Simulation summary

With HSE, we obtain for Ti3Mo2Al (space group P4/mmm) a calculated band gap of 0.00 eV. With GW (G0W0@PBEsol), we obtain for In$_5$Ga$_3$Se$_7$S (space group P3m1) (+0.8% (0001) biaxial strain) a calculated band gap of 1.12 eV. Calculations on NbS3-I (space group P-1) with SCAN+rVV10 yield a calculated band gap of 0.56 eV. In experiments on NbS3 (P-1), the band gap is 1.0 eV (photoconduction edge). With GGA-PBEsol, we obtain for Sc4BiS3 (space group I4/mmm) a calculated band gap of 0.00 eV.